We ran SOGGA on trigonal LaAg₃Sb₂ in P3̄m1, no. 164 and found that its volume is 22.3 Å³/atom. We ran DFT-r2SCAN on orthorhombic BaBiCuTe₃ in Cmcm, no. 63 and found that its volume is 32.3 Å³/atom. When monoclinic Hf₄Pt₃Pd in Pm, no. 6 is calculated with DFT-HSE06, the volume is 18.6 Å³/atom. When trigonal HfSnPtTe₆ in P3m1, no. 156 is calculated with r2SCAN+D3(BJ), the volume is 29.4 Å³/atom. When orthorhombic InB₃PBi₃ in Pmm2, no. 25 is calculated with DFT-PBEsol, the volume is 20.7 Å³/atom. We ran DFT-PBEsol on monoclinic Ti₃NbFe in C2/m, no. 12 and found that its volume is 15.0 Å³/atom. When zinc-blende CdS in F-43m is calculated with Stillinger-Weber (force field), the volume is 24.8 Å³/atom. Experiment gives CdS (F-43m) a volume of 24.81 Å³/atom (diffraction). We ran DFT (LDA) on AlSI in P21/m and found that its volume is 27.7 Å³/atom. We ran Stillinger-Weber (force field) on trigonal ordered Cd₀.₅Zn₀.₅S in P3m1, no. 156 (+1% biaxial strain in the (0001) plane) and found that its volume is 22.4 Å³/atom. When tetragonal Mg₃Lu₄Al in P4/mmm, no. 123 is calculated with DFT-HSE06, the volume is 25.0 Å³/atom. We ran DFT-HSE06 on SrCa4Ag5 in P4/mmm and found that its volume is 27.3 Å³/atom. We ran DFT-r2SCAN on tetragonal Tl₂ZnF₄ in I4/mmm, no. 139 (+2% biaxial strain in the (001) plane) and found that its volume is 17.1 Å³/atom. We ran AM05 on tetragonal digallium pentatelluride in I4/m, no. 87 and found that its volume is 30.6 Å³/atom. When cubic GaPbBi₂ in Fm3̄m, no. 225 is calculated with SevenNet-l3i5 (machine-learned potential), the volume is 29.2 Å³/atom. We ran SevenNet-0 (machine-learned potential) on tetragonal Ta₂Ru₄CuNi in P4/mmm, no. 123 and found that its volume is 14.4 Å³/atom. When monoclinic Sr₂OsZnO₆ in C2/m, no. 12 is calculated with DFT-r2SCAN, the volume is 12.4 Å³/atom. When tetragonal SrMg₂Hg₂ in I4/mmm, no. 139 is calculated with DFT-r2SCAN, the volume is 26.3 Å³/atom. When orthorhombic InSnBi in Pnma, no. 62 (+1% biaxial strain in the (010) plane) is calculated with DFT-PBEsol, the volume is 28.6 Å³/atom. We ran rVV10 on triclinic C₂₂H₃₂Te₄ in P1̄, no. 2 and found that its volume is 10.1 Å³/atom. We ran DFT-PBEsol on tetragonal In₂GaBP₄ in I4̄2m, no. 121 and found that its volume is 19.9 Å³/atom. We ran DFT-r2SCAN on tetragonal TiPt₈ in I4/mmm, no. 139 (-3% uniaxial strain along [110]) and found that its volume is 15.1 Å³/atom. Experiment gives unstrained TiPt8 (I4/mmm) a volume of 14.96 Å³/atom (diffraction). When tetragonal BaSnZrTiO₆ in P4mm, no. 99 (-2.25% biaxial strain in the (001) plane) is calculated with DFT-r2SCAN, the volume is 14.0 Å³/atom. When triclinic C₃Te₈ in P1̄, no. 2 is calculated with HSE06+D3, the volume is 30.8 Å³/atom. We ran DFT-PBEsol on monoclinic gallium orthoniobate in C2/m, no. 12 (+4.5% biaxial strain in the (001) plane) and found that its volume is 13.2 Å³/atom. When unstrained GaNbO4 (C2) is measured, the volume is 12.59 Å³/atom (diffraction).